Calculations on NiSi2Sr(11-20) in R3m (5.8 Å thick layer) with mBEEF yield a D(E) averaged from about 0.2 eV below to about 0.2 eV above E_F of 0.439 states/eV per atom.
Calculations on a neutral Sr interstitial in Ag2Al7SrY2 in C2/m (36 atoms per supercell, pure elements as reference) with SevenNet-l3i5 (machine-learned potential) yield an E_form of 4.0 eV.
Calculations on MoRh3Zn2(110) in P4/mmm (6.0 Å thick layer) with HSE06 hybrid DFT yield a D(E) averaged from about 0.2 eV below to about 0.2 eV above E_F of 0.473 states/eV per atom.
Calculations on Ta substituting for Ti in ZrTiSnS6 in P3m1 (1 in 4) with rVV10 yield a maximum atom-resolved spin moment of 0.209 μB.
With HSE06 hybrid DFT, we obtain for BiCa2O6Sc(010) in P21/c (11.5 Å thick layer) an ionization energy of 7.0 eV.
With HSE06 hybrid DFT, we obtain for a neutral Y-site vacancy (13-fold site) in Al3N2Y9 in P-3m1 (28 atoms per supercell, pure elements as reference) (remark: doubtful: it includes the strain energy of another functional's geometry) an E_form of 1.5 eV.
Calculations on GeRuSi in P4/nmm with PBEsol+DMFT yield a largest screened d-shell local moment in the paramagnetic phase of 0.073 μB, a max. d-shell μ_inst of 1.413 μB and a mass enhancement factor of 1.100.
Calculations on CoHfSi(100) in P4/nmm (7.4 Å thick layer) with HISS yield a D(E) averaged from about 0.2 eV below to about 0.2 eV above E_F of 0.324 states/eV per atom.
With OFR2, we obtain for BiGeNaTe3 in P3m1 a conduction-band effective mass of 0.19 m0.
With HSEsol, we obtain for ordered Sn0.5Ge0.5(0001) in P63/mmc (14.1 Å slab, dangling bonds saturated with H) (remark: doubtful: this k-mesh is coarse for a metal) an ionization energy of 4.7 eV.
Calculations on Ca substituting for Mg in MgO3Zn2 in C2221 (1 in every 8 substituted) with GW (G0W0@HSE06) yield a theoretical maximum gap around the Fermi energy of 3.955 eV and a theoretical HOMO-LUMO gap of 3.955 eV. In experiments on MgO3Zn2 (alloy, P63mc), the band gap is 3.99 eV (film, optical transmission).
With GGA-PBEsol, we obtain for Ag3AuTi3 in Cmcm a mean bond length at the Ag site for 10-fold coordination of 2.821 Å.
With r2SCAN meta-GGA, we obtain for Sr substituting for Ba in Au2BaIn in R-3m (1 in every 8 substituted) a D(E) averaged from about 0.4 eV below to about 0.4 eV above E_F of 0.510 states/eV per atom.
With MS-B86bl, we obtain for Co2Si2Zr in I4/mmm a D(E) averaged from about 0.4 eV below to about 0.4 eV above E_F of 0.476 states/eV per atom.
With PBEsol+D3, we obtain for Hg2SeTe2Zn(010) in Cm (4.4 Å thick layer) (remark: doubtful: it includes the strain energy of another functional's geometry) a surface formation energy of 0.4 J m-2.
Calculations on the (100) surface of GaAl2As3 in Pmn21 (12.1 Å film) with r2SCAN meta-GGA yield a theoretical band-gap energy of 1.3 eV.